First-principles data

Calculations on V7Cr [I4/mmm] (+3% biaxial strain in the (001) plane) with DFT (r2SCAN) (remark: without LO-TO splitting) yield a top zone-centre optical mode of 283 cm⁻¹.
Experimentally, TiO2 (P42/mnm) has a volume of 10.39 Å³/atom (300 K, diffraction). Calculations on TiO2 [Fd-3m] with DFT (PBEsol) yield a mean atomic volume of 12.0 A^3/atom.
Calculations on SnSi9 [R3m] (on the lattice of GeSi9) with DFT (r2SCAN) yield an average DOS within approximately ±0.2 eV of the Fermi level of 0.063 states/eV per atom.
With PET-MAD-S 1.6 (machine-learned potential), we obtain for PdAl2 [Fm-3m] (+3.6% biaxial strain in the (001) plane) (remark: without LO-TO splitting) a top zone-centre optical mode of 304 cm⁻¹.
Calculations on SrAl2Y [Fm-3m] with DFT (PBEsol) yield an average DOS within approximately ±0.2 eV of the Fermi level of 0.616 states/eV per atom, an average band velocity magnitude at EF of 4.984 10⁵ m/s, a GH of 30.45 GPa, a VRH-averaged elastic modulus E of 75.53 GPa, a C11 of 65.27 GPa and a C12 of 40.04 GPa.
With PBEsol+D3(BJ), we obtain for CuIn3Sb2S2 [P-4m2] an average DOS within approximately ±0.2 eV of the Fermi level of 0.159 states/eV per atom.
With DFT (r2SCAN), we obtain for BaTe [P63/mmc] a GH of 16.07 GPa, a VRH-averaged elastic modulus E of 40.88 GPa, a C11 of 45.20 GPa, a C12 of 21.77 GPa and a C13 of 16.85 GPa.
Calculations on Al2GeSe [I-42d] (+1% biaxial strain in the (001) plane) with DFT (r2SCAN) yield a static dielectric constant κ of 12.3.